Simulation summary

With rVV10, we obtain for tetragonal pentamolybdenum trisilicide in I4/mcm a lattice parameter a of 9.737 angstrom and a lattice parameter c of 4.950 angstrom. Experiment gives it a = 9.62, c = 4.9 Å (W5Si3 type).
Calculations on Fe2Ge3 in P-4c2 with B3LYP yield an enthalpy of formation of 0.27 eV/atom.
Calculations on diiron arsenide (Fe2As) in P4/nmm with DFT-r2SCAN yield a C33 of 203 GPa, a C44 of 33.2 GPa and a C66 of 43.3 GPa.
With BEEF-vdW, we obtain for mullite-type Bi2Fe4O9 a spin moment at the Fe site of 3.65 μ_B and a spin moment at the O site of 0.19 μ_B. Experimentally, Bi2Fe4O9 (Pbam) has an ordered moment of 3.73 μB (single crystal, for Fe, 15 K, single-crystal neutron diffraction).
Calculations on manganese bismuth telluride (Bi2MnTe4) in R-3m with vdW-DF3-opt2 yield an isotropic shear modulus of 19.7 GPa, a Young's modulus of a randomly oriented polycrystal of 49.7 GPa, an orientation-averaged Poisson's ratio of 0.263, a C11 of 67.3 GPa, a C12 of 22.8 GPa and a C13 of 24.4 GPa.
Calculations on wurtzite gallium nitride (with r2SCAN cell and atomic positions) with GLLB-SC yield a calculated smallest direct gap of 3.22 eV. Measurements on it find a band gap of 3.39 eV (300 K).
Calculations on PbFe12O19 in P63/mmc with DFT-r2SCAN yield a lattice parameter a of 5.865 angstrom and a lattice parameter c of 22.990 angstrom. As measured, it has a = 5.877, c = 23.02 Å (magnetoplumbite (M-type), 298 K).
Calculations on zircon-type erbium orthovanadate with LAK yield an isotropic shear modulus of 55.2 GPa, a Young's modulus of a randomly oriented polycrystal of 147 GPa, an orientation-averaged Poisson's ratio of 0.336, a C11 of 266 GPa, a C12 of 60.4 GPa and a C13 of 97.0 GPa. Experiment gives it a C11 of 256.6 GPa (Brillouin scattering), a C12 of 53 GPa (Brillouin scattering) and a C13 of 79 GPa (Brillouin scattering).
With r²SCAN+D4, we obtain for huntite-type gadolinium iron borate a bulk modulus of 183 GPa.
With DFT-r2SCAN, we obtain for Pb2V2O5(SeO3)2 in P-1 an enthalpy of formation of -1.71 eV/atom.
With RPBE, we obtain for skutterudite rhodium triarsenide an enthalpy of formation of -0.36 eV/atom.
Calculations on Heusler Ni2VSn with vdW-DF3-opt2 yield a volume of 13.5 Å^3/atom. In the lab, it shows a volume of 13.74 Å³/atom (diffraction).
With HSE06+D3, we obtain for PbBiO2Cl in Cmcm a lattice parameter a of 5.579 angstrom, a b-axis length of 12.162 angstrom and a lattice parameter c of 5.526 angstrom. In experiments on it, a = 5.627, b = 12.425, c = 5.575 Å (diffraction, on the paper's own axes).
With DFT-r2SCAN, we obtain for ScCo2 in Fd-3m a total magnetic moment per atom of 0.72 μB per atom.
With r²SCANh, we obtain for CsTmCdTe3 in Cmcm a lattice parameter a of 4.488 angstrom, a b-axis length of 17.103 angstrom and a lattice parameter c of 11.765 angstrom. In the lab, it shows a = 4.457, b = 16.824, c = 11.696 Å (293 K, diffraction, on the paper's own axes).
Calculations on chalcopyrite copper gallium diselenide with revTPSS yield a volume of 21.9 Å^3/atom. As measured, it has a volume of 21.76 Å³/atom (293 K, diffraction).
With r²SCAN0, we obtain for Cr3B4 in Immm an enthalpy of formation of -0.15 eV/atom. Experimentally, it has a formation enthalpy of -0.4163 eV/atom (orthorhombic, 298 K).
With DFT-PBEsol, we obtain for Al2SiO4(OH)2 in Pnma a volume of 8.1 Å^3/atom.
With DFT-PBEsol, we obtain for Cd4As2I3 in Pa-3 a volume of 30.2 Å^3/atom. In experiments on it, the volume is 30.46 Å³/atom (diffraction).
Calculations on rock-salt ytterbium monosulfide in Fm-3m with PBE0 yield a volume of 23.2 Å^3/atom. When it is measured, the volume is 22.87 Å³/atom (diffraction).
Calculations on BaLa2In2Se7 in Pbam with B3LYP yield a volume of 29.7 Å^3/atom.
Calculations on yellow-phase cesium tin iodide in Pnma with LAK yield a volume of 46.8 Å^3/atom. Experimentally, it has a volume of 43.59 Å³/atom (300 K, diffraction).
With DFT-HSE06, we obtain for δ-aluminum oxyhydroxide in Pmn21 a lattice parameter a of 2.829 angstrom, a b-axis length of 4.230 angstrom and a lattice parameter c of 4.715 angstrom. In the lab, AlO(OH) (Pmn21) shows a = 2.83 Å (single crystal, 295 K, single-crystal X-ray diffraction, on the paper's own axes).
Calculations on orthorhombic Ag2SO4 in Fddd with r²SCAN0 yield a lattice parameter a of 5.741 angstrom, a b-axis length of 10.523 angstrom and a lattice parameter c of 12.588 angstrom. In experiments on it, a = 5.82 Å (oF56, on the paper's own axes).